Computed values

According to DFT (r2SCAN), Al2GaInP4 (I-4) has a calculated largest spacing between adjacent energy levels near the Fermi level of 1.980 eV and a calculated gap between the highest occupied and lowest unoccupied levels of 1.980 eV. According to hybrid DFT (HSE06), Mn substituting for Mg in MgAl2O4 (Cmcm) (1 in 6) has a calculated largest spacing between adjacent energy levels near the Fermi level of 5.223 eV, a calculated gap between the highest occupied and lowest unoccupied levels of 5.223 eV, a total spin moment m_s of the cell of 5 μ_B and a highest spin magnetic moment among all atomic sites of 4.350 μ_B. According to hybrid DFT (HSE06), AuKRbAs (Ama2) has a calculated largest spacing between adjacent energy levels near the Fermi level of 1.589 eV and a calculated gap between the highest occupied and lowest unoccupied levels of 1.589 eV. At the GW (G0W0 from r²SCAN) level, ordered GaSe0.375S0.625 (P1) shows a calculated largest spacing between adjacent energy levels near the Fermi level of 2.266 eV and a calculated gap between the highest occupied and lowest unoccupied levels of 2.266 eV. At the r²SCAN+D3(BJ) level, P_N in Zn2GeSiN4 (I-42m) (1-in-16 replacement) shows a calculated largest spacing between adjacent energy levels near the Fermi level of 0.991 eV and a calculated gap between the highest occupied and lowest unoccupied levels of 0.991 eV. As measured, undoped CaSnO3 (R-3) has a band gap of 4.4 eV (powder, optical absorption). At the r²SCAN50 level, Ag_Ca in ilmenite-type calcium stannate (1-in-8 replacement) (remark: doubtful) shows a calculated largest spacing between adjacent energy levels near the Fermi level of 4.640 eV. In experiments on Pb2MoO5 (C2/m), the band gap is 4.25 eV (single crystal, optical absorption edge). According to optB88-vdW, Pb2MoO5 (C2/m) has a calculated largest spacing between adjacent energy levels near the Fermi level of 3.046 eV and a calculated gap between the highest occupied and lowest unoccupied levels of 3.046 eV. According to HSEsol, Cl_O in a sheet of tellurium trioxide (TeO3) (1-in-24 replacement) has a calculated largest spacing between adjacent energy levels near the Fermi level of 3.746 eV and a calculated gap between the highest occupied and lowest unoccupied levels of 0.000 eV. In the lab, undoped InSe (rhombohedral, R3m) shows a band gap of 1.32 eV (indirect). At the r²SCAN+rVV10 level, Ir substituting for In (site 2 of 2) in γ-InSe (R3m) (1 in 14) shows a calculated largest spacing between adjacent energy levels near the Fermi level of 0.587 eV and a calculated gap between the highest occupied and lowest unoccupied levels of 0.587 eV. Experimentally, undoped SnS2 (P-3m1) has a band gap of 2.29 eV (300 K, piezoreflectance). At the HSE06+D3(BJ) level, Se substituting for Sn (site 2 of 2) in SnS2 (R-3m) (1 in 12) shows a calculated largest spacing between adjacent energy levels near the Fermi level of 1.804 eV and a calculated gap between the highest occupied and lowest unoccupied levels of 1.804 eV. According to DFT (r2SCAN), Ga_Pt in pyrite platinum pernitride (1-in-16 replacement) has a calculated largest spacing between adjacent energy levels near the Fermi level of 1.490 eV and a calculated gap between the highest occupied and lowest unoccupied levels of 0.000 eV. At the HSE12 level, As_C in Y2CBr2 (R-3m) (1-in-7 replacement) shows a calculated largest spacing between adjacent energy levels near the Fermi level of 1.692 eV and a calculated gap between the highest occupied and lowest unoccupied levels of 0.000 eV. According to CAM-B3LYP, S_i^{0} in cobalt(II) fluorosulfate (CoS2O6F2) (P-3) (33-atom host supercell) has a calculated largest spacing between adjacent energy levels near the Fermi level of 7.801 eV, a calculated gap between the highest occupied and lowest unoccupied levels of 7.801 eV, a total spin moment m_s of the cell of 9 μ_B and a highest spin magnetic moment among all atomic sites of 2.713 μ_B. At the hybrid DFT (HSE06) level, V_N^{0} in a sheet of CuC3NH4I (40-atom host supercell) (remark: doubtful) shows a calculated largest spacing between adjacent energy levels near the Fermi level of 1.323 eV. At the DFT (PBEsol) level, MnY2S4 (I41/amd) shows a calculated largest spacing between adjacent energy levels near the Fermi level of 0.620 eV and a calculated gap between the highest occupied and lowest unoccupied levels of 0.620 eV. According to hybrid DFT (HSE06), V_Te^{0} (next to 3 Cd and 1 Zn) in ZnHgCd2Te4 (Pm) (32-atom host supercell) has a calculated largest spacing between adjacent energy levels near the Fermi level of 1.514 eV and a calculated gap between the highest occupied and lowest unoccupied levels of 1.514 eV. At the r²SCAN+rVV10 level, O_N in P4N3Cl11 (R3) (1-in-6 replacement) shows a calculated largest spacing between adjacent energy levels near the Fermi level of 1.350 eV and a calculated gap between the highest occupied and lowest unoccupied levels of 1.350 eV. According to DFT (r2SCAN), Na substituting for Rb in RbTlIn2Cl4 (P2/m) (1 in 4) (remark: doubtful: the cells may differ in a second way, such as a distortion that only some of them made, so their differences needn't come from the stated change) has a calculated largest spacing between adjacent energy levels near the Fermi level of 2.281 eV and a calculated gap between the highest occupied and lowest unoccupied levels of 2.281 eV. According to SCAN, SnTiZrSe6 (P3m1) has a calculated largest spacing between adjacent energy levels near the Fermi level of 0.273 eV and a calculated gap between the highest occupied and lowest unoccupied levels of 0.273 eV. At the HSE06+D3(BJ) level, Ga8Te4SeS3 (Pm) shows a calculated largest spacing between adjacent energy levels near the Fermi level of 1.271 eV and a calculated gap between the highest occupied and lowest unoccupied levels of 1.271 eV. At the revM06 level, Bi_Sb (site 2 of 2) in Al3Ga2P3Sb2 (Cm) (1-in-6 replacement) shows a calculated largest spacing between adjacent energy levels near the Fermi level of 2.432 eV and a calculated gap between the highest occupied and lowest unoccupied levels of 2.432 eV. According to r²SCANh, Y_Bi in rhombohedral perovskite AlBiO3 (1-in-8 replacement) has a calculated largest spacing between adjacent energy levels near the Fermi level of 4.217 eV and a calculated gap between the highest occupied and lowest unoccupied levels of 4.217 eV. In the lab, undoped Lu2SiO5 (C2/c) shows an optical gap of 6.6 eV (8 K). At the DFT (r2SCAN) level, Y_Lu (site 2 of 2) in LSO (Lu2SiO5) (P21/c) (1-in-8 replacement) shows a calculated largest spacing between adjacent energy levels near the Fermi level of 5.284 eV and a calculated gap between the highest occupied and lowest unoccupied levels of 5.284 eV. According to hybrid DFT (HSE06), AlSc2Y3PN5 (P1) (well-separated dopants) has a calculated largest spacing between adjacent energy levels near the Fermi level of 1.410 eV and a calculated gap between the highest occupied and lowest unoccupied levels of 1.410 eV.